Calculated properties

PET-OMat-S (machine-learned potential) gives trigonal Mn2 Ni1 Pt9 (space group #164) (+0.8% biaxial strain in the (0001) plane) a V/N of 15.1 Å3/atom.
PBEsol gives tetragonal As1 Ga1 (space group #136) (+1.2% biaxial strain in the (001) plane) a V/N of 24.7 Å3/atom. Experimentally, unstrained As1 Ga1 (F-43m) has a volume of 22.59 Å³/atom (diffraction).